First-principles data

- MnTiO3 [R3c], at 2.5 GPa: rigid-ion Morse (force field) volume per atom 10.6 Å³ per atom; vs experiment: MnTiO3 (R-3) at ambient pressure: volume 10.89 Å³/atom (diffraction)
- tetragonal ordered Hf0.25Zr0.75O2 [I-42m], -2.4% equibiaxial strain in (001): DFT (PBE) volume per atom 11.1 Å³ per atom